[r²SCAN] tetragonal AuPd2Fe (I4/mmm, tetragonal): volumetric mass density = 12.87 g/cm^3, energy above the lowest-energy combination of other phases = 15 meV per atom, atomization energy per atom = 4.22 eV/atom, total DOS at the Fermi energy = 0.39 per eV per atom
[r²SCAN] Cu2SiO4 (P2/c): formation energy = -1.65 eV/atom
[r²SCAN+U+rVV10] hexagonal NbMnP2O6 (P-6c2, hexagonal): volume = 11.7 A^3/atom
[r²SCAN] Ca2MnRuO6 (P21/c), (110) surface: specific surface energy = 1.32 J/m²
[r²SCAN] monoclinic MoTiZn2N4 (Pm, monoclinic): volume = 11.1 A^3/atom
[r²SCAN+rVV10] monoclinic AuCuGeSe3 (P21/c, monoclinic): calculated Eg^dir = 0.79 eV
[r²SCAN+rVV10] TiSnWO7 (P21/c): calculated Eg^dir = 2.94 eV
[r²SCAN+rVV10] Bi2RuO5 (Immm): formation energy = -1.32 eV/atom
[r²SCAN] Mg2SiO4 (Fd-3m): bulk modulus B = 192 GPa [experiment: bulk modulus 184 GPa (γ (spinel))]
[r²SCAN+rVV10] XeBr2 (Pmma), no spin: volume = 39.8 A^3/atom
[r²SCAN] triclinic SnFeBa (P-1, triclinic): volumetric mass density = 5.61 g/cm^3, energy above the lowest-energy combination of other phases = 70 meV per atom, atomization energy per atom = 3.81 eV/atom, total DOS at the Fermi energy = 0.42 per eV per atom
[r²SCAN+U+rVV10] orthorhombic Co2Sr3O5Br2 (Cmce, orthorhombic): magnetization = 0.00 T, energy by which FM order is favored over the best competing order = -291 meV per magnetic atom
[the learned potential PET-MAD, at its own relaxed structure and not DFT's] monoclinic SrO2 (C2/c, monoclinic): MLIP-relaxed volume = 14.62 A^3/atom, E_f (MLIP energies, MLIP-relaxed geometries) = -2.112 eV/atom, energy relative to competing phases from a machine-learning potential at its own optimized geometries = -105 meV per atom [experiment: SrO2 (I4/mmm): volume 13.76 Å³/atom (diffraction), formation enthalpy -640 kJ/mol (298 K)]
[r²SCAN] orthorhombic W3Ti (Immm, orthorhombic): formation energy = -0.06 eV/atom
[r²SCAN+rVV10] orthorhombic Fe2Zn5Cd2S10 (Pma2, orthorhombic): volumetric mass density = 4.14 g/cm^3, energy above the lowest-energy combination of other phases = 53 meV per atom, atomization energy per atom = 3.49 eV/atom
[PBEsol+DMFT at 600 K with U = 7 eV] bixbyite-type Ti2O3, u: 7.0, double counting: following, bands: pbesol, kelvin: 600: magnetic-ion contribution to the states at the poorer edge of the DMFT gap (0 if there is no gap or a wide band sets it) = 90 %